Simulation summary

With DFT-r2SCAN, we obtain for Zr_La in Pt₂YLa (Amm2, #38) (1 out of 6) a unit-cell edge length a of 4.511 Å, a cell parameter along the b axis of 3.828 Å, a cell length c of 10.72 Å, an average distance from the impurity site to the 7 nearest atoms of 2.886 Å and a relative change in volume per atom of -2.262 %.
With DFT-HSE06, we obtain for a (100) film of Cu₈Au₂Ge (thickness ≈ 13 Å, indices referred to the ordered cell, Ag substituted for the outermost Au) a calculated bandgap energy of 0.00 eV.
Calculations on neutral V_Ba in Mg₂BaS₃ (Immm, #71) (supercell of 30 atoms) with r2SCAN+D3(BJ)-ATM yield a largest single-site spin moment (m_max) of 0.201 μB.
With DFT-r2SCAN, we obtain for Ni₄Pt₂Co (P1̄, #2) a N(E) within ~0.4 eV of E_F of 1.041 states/eV per atom, a spin polarization near the Fermi level of -69.91 % and a largest single-site spin moment (m_max) of 2.062 μB.
With PBEsol+D3(BJ), we obtain for a sheet of Te₂As₂Se (R3̄m, #166) (thickness of 3 layers) an energy of cleavage of 0.81 J m-2.
Calculations on Mg_Ti in Mn₄WTi (F4̄3m, #216) (1 out of 4) with mBEEF yield a N(E) within ~0.4 eV of E_F of 1.228 states/eV per atom.
With DFT-PBEsol, we obtain for Y₃Ge₂Si₂ (C2/m, #12) a frequency of the lowest Γ-point optical mode (negative values denote imaginary frequencies) of 112.6 cm-1.
With r2SCAN+SOC, we obtain for the AuPd₃(100) surface (I4/mmm, #139) (5.9 Å slab) a vacuum work function of 5.14 eV.
Calculations on Cr substituting for Mn in SrMnP (P4/nmm) (1 in 8) with DFT-r2SCAN (remark: doubtful: the run may have ended in a false, metastable or unconverged electronic or spin state) yield a N(E) within ~0.4 eV of E_F of 0.508 states/eV per atom, a spin polarization near the Fermi level of -28.90 % and a largest single-site spin moment (m_max) of 2.650 μB.
Calculations on P_Se in In₅CuS₄Se₄ (P4̄2m, #111) (1 out of 8) with PET-MAD-S 1.6 (machine-learned potential) yield a substitution energy E_sub of 1.45 eV.
With DFT-PBEsol, we obtain for the (100) surface of FeCo4 (I4/m) (9.4 Å film) a calculated bandgap energy of 0.00 eV.
When SnO2 (P42/mnm) is measured, the ionisation energy is 8.6 eV. With BEEF-vdW, we obtain for the α-PbO2-type SnO₂(110) surface (Pbcn, #60) (11.0 Å slab) an ionization energy of 7.45 eV.
Calculations on tetragonal perovskite SnSrO₃ with DFT-r2SCAN yield an E_form of -2.51 eV atom⁻¹.
With DFT-PBEsol, we obtain for the Au₃Pd₄Sc(100) surface (I4/mmm, #139) (4.1 Å slab) a vacuum work function of 5.04 eV.
Calculations on Pt2Ni2Cu2Al9 (P-3m1) with DFT-r2SCAN yield a unit-cell edge length a of 4.138 Å and a cell length c of 14.96 Å.
With DFT-r2SCAN, we obtain for the (10-10) surface of NbCr2 (P63/mmc) (4.2 Å film) a N(E) within ~0.2 eV of E_F of 1.239 states/eV per atom.
When PtCo (P4/mmm) is measured, a = 2.691, c = 3.684 Å (diffraction). With DFT-PBEsol, we obtain for L10 PtCo (P4/mmm, #123) a unit-cell edge length a of 2.656 Å and a cell length c of 3.670 Å.
Calculations on Ga_Al (site 1 of 3) in Al₃Ag₅ (R3m, #160) (1 out of 12) with DFT-PBEsol yield a N(E) within ~0.4 eV of E_F of 0.279 states/eV per atom.
Calculations on the ZnCu₂Y(100) surface (Pnma, #62) (6.8 Å slab) with DFT-HSE06 yield a N(E) within ~0.2 eV of E_F of 0.410 states/eV per atom.
With DFT-HSE06, we obtain for TaNbWRu (F-43m) (remark: doubtful: it includes the strain energy of another functional's geometry) an E_form of -0.34 eV atom⁻¹.
Calculations on the Ag₂Ca₃(100) surface (P4/mbm, #127) (4.0 Å slab) with DFT-HSE06 (remark: doubtful: it includes the strain energy of another functional's geometry) yield an E_surf of 0.67 J m-2.
With GW (G0W0 from PBEsol), we obtain for PtSnMoS6 (C2) a calculated bandgap energy of 0.45 eV.
Calculations on Zr substituting for Nb (site 2 of 2) in Nb2MoO8 (P1) (1 in 6) with DFT-HSE06 yield a calculated largest spacing between adjacent energy levels near the Fermi level of 2.814 eV and a calculated energy of the lowest unoccupied state relative to the highest occupied state of 0.000 eV.
With DFT-HSE06, we obtain for Ru₆WTa (P4/mmm, #123) a N(E) within ~0.4 eV of E_F of 0.808 states/eV per atom.